DFT results

With PBEsol, we obtain for Cu3Sn (space group I4/mmm) a V/N of 13.8 Å³/atom. Measurements on Cu3Sn (Cmcm) find a volume of 14.29 Å³/atom (293 K, diffraction). Calculations on La₃ScI₄Br₄ (space group Cm) with r2SCAN+D3(BJ)-ATM yield a N(E) within ~0.4 eV of EF of 0.685 states/eV per atom and a ScIBr–LaIBr mixing energy (P21/m endmembers as reference) of 7.697 meV per atom.